How well do first-principles methods describe Ba2Bi3 (Immm)?

Band gap
- calculated, r²SCAN+rVV10: 0.00 eV
- calculated, v2-sregTM: 0.00 eV
- calculated, revPBE+D3(BJ): 0.00 eV
- calculated, LDA (VWN): 0.00 eV
- calculated, HSE06: 0.00 eV
- calculated, r2SCAN: 0.00 eV
- calculated, r²SCAN+D3(BJ): 0.00 eV
- calculated, PBE: 0.00 eV
- calculated, PBEsol: 0.00 eV
- calculated, LDA: 0.00 eV
- calculated, WC: 0.00 eV
- calculated, PBEsol+SOC: 0.00 eV
- measured: 0 eV (a metal, no gap)

Superconducting temperature
- calculated, isotropic Eliashberg theory in PBEsol: 3.3 K
- calculated, PBEsol + SOC: 1.3 K
- calculated, PBEsol + SOC, by McMillan's formula: 1.5 K
- calculated, PBEsol + SOC, by Allen and Dynes formula: 1.5 K
- calculated, anisotropic Eliashberg theory in PBEsol: 3.6 K
- measured: 4.4 K

Volume
- calculated, r²SCAN+D3(BJ): 38.54 Å³/atom
- calculated, MACE-MPA-0 (machine-learned potential): 39.69 Å³/atom
- calculated, HSE06: 38.95 Å³/atom
- calculated, the learned potential PET-MAD, at its own relaxed structure and not DFT's: 39.22 Å³/atom
- calculated, r²SCAN+rVV10: 38.51 Å³/atom
- calculated, PBE: 39.74 Å³/atom
- calculated, PBEsol: 37.55 Å³/atom
- calculated, r2SCAN: 39.35 Å³/atom
- calculated, PET-OMat-S (machine-learned potential): 39.8 Å³/atom
- measured: 38.43 Å³/atom (293 K, diffraction)